GFN1-xTB (tight binding) predicts that Ga7N2P5 (space group I-4m2) has a volume of 19.7 Å³ per atom. r2SCAN+rVV10 gives ZrMoGaC (space group P3m1) a volume of 14.8 Å³ per atom. PBEsol+U gives CdZn2SeTe2 (space group P3m1) a volume of 28.2 Å³ per atom. r²SCAN gives TaAg2 (space group P6422) a volume of 17.4 Å³ per atom. optB88-vdW predicts that L10 AuCu (-3% (100) biaxial strain) has a volume of 15.1 Å³ per atom. As measured, unstrained AuCu (P4/mmm) has a volume of 14.39 Å³/atom (diffraction). GGA-PBEsol gives CoFePdNi (space group P2/m) a volume of 11.9 Å³ per atom. HSE06 gives Mn16GaGe (space group C2/m) a volume of 10.7 Å³ per atom. GGA-PBEsol predicts that Sc2Ga3 (space group Immm) (+1.5% (100) biaxial strain) has a volume of 18.6 Å³ per atom. MACE-MPA-0 (machine-learned potential) gives Ru3RhPt2 (space group P3m1) a volume of 14.5 Å³ per atom. rev-vdW-DF2 predicts that Sn2Zn2TeSSe2 (space group P3m1) (at p = 4 GPa) has a volume of 25.0 Å³ per atom. r²SCAN predicts that Co6NiTa2Sn2 (space group P3m1) has a volume of 13.6 Å³ per atom. r²SCAN gives UWN4 (space group P4/mmm) (+0.5% (001) biaxial strain) a volume of 11.0 Å³ per atom. PET-OMAD-S (machine-learned potential) predicts that CaMgPd2Si2 (space group P-3m1) has a volume of 17.8 Å³ per atom. vdW-DF-C09 gives AuHSe (space group P-1) a volume of 20.0 Å³ per atom. r²SCAN predicts that Mg2WMo (space group P4mm) has a volume of 18.3 Å³ per atom. r²SCAN gives stannite Cu2HgSnS4 (uniaxial [100] strain of -4.5%) a volume of 21.1 Å³ per atom.